Simulation summary

ZrCoPtZn in F-43m, cubic, constrained to the ZrCoNiZn lattice | DFT-r2SCAN | net magnetic moment μ 0.25 μB per atom
Fe3Sn2Pb in P-6m2, hexagonal | DFT (LDA) | net magnetic moment μ 1.09 μB per atom
TiBiS2 in P-6m2, hexagonal, constrained to the TiBiSe2 lattice | TM | net magnetic moment μ 0.19 μB per atom
VZnGa2 in P4/mmm, tetragonal | MS2 | net magnetic moment μ 0.26 μB per atom
MnVCo6Si4 in C2/m | optB86b-vdW | net magnetic moment μ 0.76 μB per atom
Sc3VO4Br4 in Fmm2, orthorhombic | PBEsol+SOC | net magnetic moment μ 0.17 μB per atom
Fe7Ga in I4/mmm, tetragonal | r2SCAN+rVV10 | net magnetic moment μ 2.22 μB per atom
YCo4Ga in F-43m, cubic, uniaxially strained by -3% along [001], zero transverse strain | rMS-RPBEl | net magnetic moment μ 0.71 μB per atom [lab value: unstrained YCo4Ga (alloy, P6/mmm): saturation moment per atom 0.7167 μB (4 K, magnetisation to 9 T)]